DFT results

* AcKSe2 (R-3m), -2% biaxial strain in the (0001) plane: r2SCAN (remark: without LO-TO splitting) top optical phonon 154 cm⁻¹
* MgPd2 (Fd-3m): MACE-MPA-0 (machine-learned potential) (remark: without LO-TO splitting) top optical phonon 290 cm⁻¹
* Ga₄AlP₄Sb (Imm2): r2SCAN (remark: without LO-TO splitting) top optical phonon 435 cm⁻¹
* CdO (R3m), +2% uniaxial strain along [0001]: PET-OMat-S+D3(BJ) (machine-learned potential) (remark: without LO-TO splitting) top optical phonon 449 cm⁻¹ [observed: unstrained CdO (rocksalt, Fm-3m): highest zone-centre phonon = 262 cm⁻¹ (infrared measurements)]
* Ge₄AsP₃ (I4mm), P = 3 GPa: PBEsol (remark: without LO-TO splitting) top optical phonon 331 cm⁻¹
* ZnSiS3 (R-3): PET-OMat-S+D3(BJ) (machine-learned potential) (remark: without LO-TO splitting) top optical phonon 473 cm⁻¹
* CdI2-type tin diselenide: r²SCAN+D3(BJ) (remark: without LO-TO splitting) top optical phonon 251 cm⁻¹
* MgWRh₂ (P4/mmm), +4.5% biaxial strain in (100), no Poisson relaxation: r2SCAN (remark: without LO-TO splitting) top optical phonon 214 cm⁻¹